- Cr2P2O7 in P21/c, monoclinic: DFT-HSE06 max. atomic spin moment m_s 3.722 μ_B
- Cs2CaMnF6 in P4/mmm, tetragonal: DFT-r2SCAN max. atomic spin moment m_s 4.620 μ_B
- CrAsS4, sheet, on the lattice of CrPS4: DFT-r2SCAN max. atomic spin moment m_s 2.907 μ_B
- LiLa2FeO6 in R-3, +1.5% uniaxial strain along [0001]: HLE17 (remark: not the ground state) max. atomic spin moment m_s 2.669 μ_B
- HfTiVS6 in P3m1, on the lattice of HfTiVSe6: HSE12s max. atomic spin moment m_s 1.255 μ_B
- CoPt2Pd in P4/mmm, tetragonal, spiral order, spins rotating in 90° steps: DFT (LDA) max. atomic spin moment m_s 1.564 μ_B
- Rb4RuO4 in C2/m: DFT-PBEsol max. atomic spin moment m_s 1.242 μ_B
- MnH12TeO9 in R3, rhombohedral, at 3 GPa: PBEsol+U max. atomic spin moment m_s 4.674 μ_B
- CuMn2O4 in Fd-3m, cubic, magnetic configuration: parallel: DFT-HSE06 max. atomic spin moment m_s 2.492 μ_B
- CaFeTeO6 in P312, spins up-up-down: DFT-PBEsol max. atomic spin moment m_s 1.683 μ_B
- Zn4MnSe4Te in I-4, on the lattice of Cd4MnSe4Te: r²SCAN+rVV10 max. atomic spin moment m_s 4.610 μ_B
- Ba2CoPO6 in Fm-3m, cubic, ↑↓↑↓ spin stacking of (001) planes: DFT-PBEsol (remark: doubtful: the result may have an error that comes from the set-up or the analysis) max. atomic spin moment m_s 2.614 μ_B
- CaCr7O12 in Im-3, cubic: DFT-HSE06 max. atomic spin moment m_s 2.896 μ_B
- ScVTa2O8 in P2, +3% biaxial strain in the (001) plane: LAK max. atomic spin moment m_s 1.848 μ_B
- Li2InNiF8 in Cmmm, at 6 GPa: DFT-HSE06 max. atomic spin moment m_s 0.890 μ_B
- CsKMoOF5 in Imm2, orthorhombic, -1% (010) biaxial strain: DFT-PBEsol max. atomic spin moment m_s 0.849 μ_B, ΔE vs. the undeformed cell 0.618 meV atom⁻¹, mean in-plane stress σ_∥ (positive = tensile) -0.186 GPa
- AuCu3-type PuAl3, +4.5% (001) biaxial strain: HSE03 (remark: doubtful: the result may have an error that comes from the set-up or the analysis) max. atomic spin moment m_s 4.765 μ_B
- Y3Cr5O12 in Ia-3d, cubic: DFT-r2SCAN max. atomic spin moment m_s 2.635 μ_B
- alpha-oxygen (O), initial structure: C2/c: DD-RSH-CAM max. atomic spin moment m_s 0.720 μ_B
- FeSbO4 in I41md, tetragonal: MVS max. atomic spin moment m_s 4.131 μ_B
- CrPO4 in Cmcm, orthorhombic, at 15 GPa: DFT-r2SCAN (remark: doubtful: two programs disagree under PBEsol) max. atomic spin moment m_s 2.841 μ_B; vs experiment: CrPO4 (Cmcm): ordered moment 2.55 μB (for Cr, give or take 0.1, at 5 K, by neutron diffraction, on a powder)
- NiCr2SnO6 in R3, rhombohedral, +1.5% equibiaxial strain in (11-20), other strain components zero: DFT-PBEsol max. atomic spin moment m_s 2.815 μ_B, ΔE vs. the undeformed cell 5.906 meV atom⁻¹, mean in-plane stress σ_∥ (positive = tensile) 6.410 GPa
- VPtAl in P63/mmc, hexagonal, ↑↓↑↓ spin stacking of (10-10) planes: optPBE-vdW (remark: doubtful) max. atomic spin moment m_s 0.674 μ_B
- CaCoOS in Cmc21: DFT-HSE06 max. atomic spin moment m_s 2.518 μ_B; vs experiment: CaCoOS (P63mc): ordered moment 2.72 μB (for Co, 8 K, neutron powder diffraction)